Calculated properties

Experimentally, RbCoCl3 (CsNiCl3 type, P63/mmc) has a Néel temperature of 28 K (approximate; upper of two magnetic transitions). Calculations on RbCoCl$_{3}$ (rubidium cobalt trichloride) (Pm$\bar{3}$m) with r²SCAN+U fit to orders, Monte Carlo yield a Néel temperature from energy mapping of 192 K. When CsCoO2 (Cmce) is measured, the Néel temperature is 423.7 K (by muon-spin relaxation). Calculations on β-CsCoO$_{2}$ (transition: Néel) with r²SCAN+U fit to orders, Monte Carlo yield a Néel temperature from energy mapping of 296 K. With r²SCAN+U fit to orders, Monte Carlo, we obtain for Mn1 O5 Sr2 Tl1 (Ima2) (transition: Néel) a Néel temperature from energy mapping of 202 K. With r²SCAN+U fit to orders, Monte Carlo, we obtain for MgMnCl4 (Fdd2) (transition: Néel) a Néel temperature from energy mapping of 29 K. With r²SCAN+U fit to orders, Monte Carlo, we obtain for Ba1 Co2 O5 Sr1 (P4/mbm) (transition: Néel) a Néel temperature from energy mapping of 513 K. Experiment gives BaFe2O4 (Cmc21) a Néel temperature of 900 K. With r²SCAN+U fit to orders, Monte Carlo, we obtain for BaFe$_{2}$O$_{4}$ (barium monoferrite) (P$\bar{3}$1m) (transition: Néel) a Néel temperature from energy mapping of 540 K. With r²SCAN+U+rVV10 fit to orders, Monte Carlo, we obtain for Cl6 Fe1 Ni1 Rb2 (P4/mmm) a Néel temperature from energy mapping of 254 K. Experimentally, CrF3 (R-3c) has a Néel temperature of 69.8 K (VF3 type, canted antiferromagnet). Calculations on CrF$_{3}$ (chromium(III) fluoride) (R$\bar{3}$c) with r²SCAN+U fit to orders, Monte Carlo yield a Néel temperature from energy mapping of 24 K. Measurements on MnSeO3 (Pnma) find a Néel temperature of 53.5 K (distorted perovskite, neutron powder diffraction). Calculations on MnSeO$_{3}$ (manganese selenite) (Pnma) with r²SCAN+U fit to orders, Monte Carlo yield a Néel temperature from energy mapping of 39 K. Measurements on BaNiF4 (Cmc21) find a Néel temperature of 70 K. With r²SCAN+U fit to orders, Monte Carlo, we obtain for BaNiF4 (Cmc21) a Néel temperature from energy mapping of 48 K. Calculations on CrTaV2O6 (R3) (transition: Néel) with r²SCAN+U fit to orders, Monte Carlo yield a Néel temperature from energy mapping of 319 K. Experiment gives KVF3 (perovskite, Pm-3m) a Néel temperature of 120 K. With r²SCAN+U fit to orders, Monte Carlo, we obtain for KVF3 (P63/mmc) (transition: Néel) a Néel temperature from energy mapping of 113 K. Calculations on Mg4 Ni3 O8 (I4/mmm) (transition: Néel) with r²SCAN+U fit to orders, Monte Carlo yield a Néel temperature from energy mapping of 319 K. With r²SCAN+U fit to orders, Monte Carlo, we obtain for Fe1 Li1 Ni2 O4 (I4/mmm) a Néel temperature from energy mapping of 289 K. Calculations on Cr1 F6 Nb1 (I4/mmm) with r²SCAN+U fit to orders, Monte Carlo yield a Néel temperature from energy mapping of 76 K. Calculations on Al1 Mo2 O6 V1 (R32) (transition: Néel) with r²SCAN+U fit to orders, Monte Carlo yield a Néel temperature from energy mapping of 882 K.